tetragonal tungsten trioxide (P4/ncc), -3% uniaxial strain along [110]
functional: HSE06
remark: without LO-TO splitting
highest-frequency Γ mode without LO–TO splitting: 1114 cm^-1

RbNaCa2P2 (P4mm)
functional: PET-MAD-S 1.6 (machine-learned potential)
remark: without LO-TO splitting
highest-frequency Γ mode without LO–TO splitting: 268 cm^-1

InAlSb2 (P-4m2)
functional: PBEsol+D3(BJ)-ATM+SOC
remark: without LO-TO splitting
highest-frequency Γ mode without LO–TO splitting: 325 cm^-1

InTaO4 (F-43m)
functional: B3LYP
remark: without LO-TO splitting
highest-frequency Γ mode without LO–TO splitting: 1010 cm^-1
observed: InTaO4 (P2/c): highest zone-centre phonon = 829 cm⁻¹ (powder, Raman scattering)

NaGeSb (P63mc), -1% biaxial strain in the (0001) plane
functional: PET-OMat-S (machine-learned potential)
remark: without LO-TO splitting
highest-frequency Γ mode without LO–TO splitting: 218 cm^-1

Ni6TaSb (Cmmm)
functional: HSE06
remark: without LO-TO splitting
highest-frequency Γ mode without LO–TO splitting: 267 cm^-1

Ag6Al (C2/m)
functional: MACE-MPA-0 (machine-learned potential)
remark: without LO-TO splitting
highest-frequency Γ mode without LO–TO splitting: 177 cm^-1

AgNCO (P2_1/m)
functional: HSE06+D3
remark: without LO-TO splitting
highest-frequency Γ mode without LO–TO splitting: 2305 cm^-1
observed: highest zone-centre phonon = 2152 cm⁻¹ (powder, FT-IR absorption)

BaRh (P63/mmc)
functional: MACE-MPA-0 (machine-learned potential)
remark: without LO-TO splitting
highest-frequency Γ mode without LO–TO splitting: 252 cm^-1

W3S8O (Cmmm), at 6 GPa
functional: PBEsol
remark: without LO-TO splitting
highest-frequency Γ mode without LO–TO splitting: 592 cm^-1

Ge2Bi2STe4 (R3m)
functional: r²SCAN+rVV10
remark: without LO-TO splitting
highest-frequency Γ mode without LO–TO splitting: 209 cm^-1

Hf3S3Se2Te (R3)
functional: optB88-vdW
remark: without LO-TO splitting
highest-frequency Γ mode without LO–TO splitting: 291 cm^-1

WGe (P2_13), -4.5% uniaxial strain along [111], other dimensions held
functional: r2SCAN
remark: without LO-TO splitting
highest-frequency Γ mode without LO–TO splitting: 330 cm^-1

BeHg4Se5 (I-4), -1% biaxial strain in the (001) plane
functional: vdW-DF2
remark: without LO-TO splitting
highest-frequency Γ mode without LO–TO splitting: 373 cm^-1

silver(II) fluoride (AgF2) (P2_1/c)
functional: r2SCAN
remark: without LO-TO splitting
highest-frequency Γ mode without LO–TO splitting: 476 cm^-1

Rh2CoNi (C2/m)
functional: r2SCAN
remark: without LO-TO splitting
highest-frequency Γ mode without LO–TO splitting: 253 cm^-1